compound	symmetry	system	theory	remark	result	experimental value
NiAs2O6	P-31m	-	PBE	-	maximum atom-resolved spin moment 1.635 μ_B	ordered moment = 2.11 μB (for Ni)
VHf3N4	Cmmm	-	HSE06	-	maximum atom-resolved spin moment 1.849 μ_B	-
magnesium metavanadate	C2/m	neutral missing O atom (2-fold site), 27-site supercell	PBEsol	doubtful	maximum atom-resolved spin moment 0.924 μ_B	-
VNbO4	Cmmm	-	r2SCAN+rVV10	-	maximum atom-resolved spin moment 1.761 μ_B	-
calcite-type manganese carbonate	-	-	r2SCAN+rVV10	-	maximum atom-resolved spin moment 4.256 μ_B	ordered moment = 5 μB (calcite, for Mn)
chromium(III) chloride	-	two-dimensional crystal	PBEsol	-	maximum atom-resolved spin moment 2.697 μ_B	-
Zr3GeO8	I-42m	Nb incorporated on the Zr sublattice (4-fold site), site fraction 1/6	PBE	doubtful	maximum atom-resolved spin moment 0.680 μ_B	-
SnHfO4	Cmmm	N incorporated on the O sublattice (next to 1 Hf and 2 Sn), site fraction 1/16	PBEsol	doubtful	maximum atom-resolved spin moment 0.297 μ_B	-
InAlP2	P3m1	neutral In vacancy (site 1 of 2), 32-atom cell	PBE+D4	-	maximum atom-resolved spin moment 0.292 μ_B	-
lithium hydroxide	P4/nmm	Pb incorporated on the Li sublattice, -1% biaxial strain in the (001) plane, 1/8 doping	PBE+D3(BJ)	-	maximum atom-resolved spin moment 0.195 μ_B	-
Cr2Se2Te	R3m	two-dimensional crystal, 3-layer stack	rev-vdW-DF2	-	maximum atom-resolved spin moment 3.021 μ_B	-
(11-20) CrLiSSe surface	R3m	3.6-Å-thick slab	r²SCAN	-	maximum atom-resolved spin moment 3.141 μ_B	-
cotunnite-type barium hydride	-	Sc incorporated on the Ba sublattice, site fraction 1/8	PBEsol	-	maximum atom-resolved spin moment 0.086 μ_B	-
ScLu3Gd4O12	P-1	-	PBE	-	maximum atom-resolved spin moment 6.782 μ_B; ΔE_mix vs. Pnma GdScO3 and Pnma GdLuO3 4.731 meV per atom	-
lithium manganese arsenate	Pnma	-	r²SCAN	not the ground state	maximum atom-resolved spin moment 4.202 μ_B	-
GaTiCl6	R3	-	LDA	-	maximum atom-resolved spin moment 0.599 μ_B	-
MoWS4	P-6m2	Fe incorporated on the Mo sublattice, site fraction 1/4	PBE	-	maximum atom-resolved spin moment 1.916 μ_B	-
K2SbNbO6	Amm2	N substituting for O (next to 2 Nb), 16.7% N	PBEsol	doubtful	maximum atom-resolved spin moment 0.520 μ_B	-
Ga9In2GeAs12	P3m1	middle one of the dopant pairs	revPBE+D3(BJ)	-	maximum atom-resolved spin moment 0.012 μ_B	-
NiFeI4	P21/m	-	LDA	-	maximum atom-resolved spin moment 3.492 μ_B	-
chromium vanadate-III	-	-	PBE+U	-	maximum atom-resolved spin moment 2.891 μ_B	ordered moment = 2.1 μB (CrVO4 type, for Cr, neutron diffraction)
YScInN3	P3m1	neutral Sc vacancy, 24-atom cell	PBEsol	-	maximum atom-resolved spin moment 0.159 μ_B	-
AlInPSb	R3m	neutral missing In atom, 28-site supercell	LDA	-	maximum atom-resolved spin moment 0.520 μ_B	-
Ti2NiCoO6	R3	-	PBEsol	not the ground state	maximum atom-resolved spin moment 2.381 μ_B; ΔE_mix vs. R-3 CoTiO3 and R-3 NiTiO3 14.26 meV per atom	-
FeCdBr4	-	two-dimensional crystal	PBE	-	maximum atom-resolved spin moment 3.491 μ_B	-
(001) cobalt disulfide surface	Pa-3	5.4-Å-thick slab	PBE	-	maximum atom-resolved spin moment 0.808 μ_B	-
Ga3GdO6	R3	-	LDA	-	maximum atom-resolved spin moment 6.779 μ_B	-
Ag3Cr3Se2STe3	Cm	-	LDA	-	maximum atom-resolved spin moment 2.625 μ_B; ΔE_mix vs. R3m AgCrSeTe and R3m AgCrSTe -10.50 meV per atom	-
chromium(III) oxychloride	Pmmn	two-dimensional crystal, 1L	HSEsol	-	maximum atom-resolved spin moment 2.465 μ_B	-
(11-20) iron palladium surface	R-3m	4.0-Å-thick slab	PBEsol	doubtful: differences from other cells or methods may come from unequal k-meshes, smearings or other settings	maximum atom-resolved spin moment 2.975 μ_B	-
K2RhF6	-	(10-10) film, about 10 Å thick	r²SCAN	-	maximum atom-resolved spin moment 0.580 μ_B	-
NaIO2F2	Cmcm	Hg incorporated on the Na sublattice, site fraction 1/4	r²SCAN	-	maximum atom-resolved spin moment 0.455 μ_B	-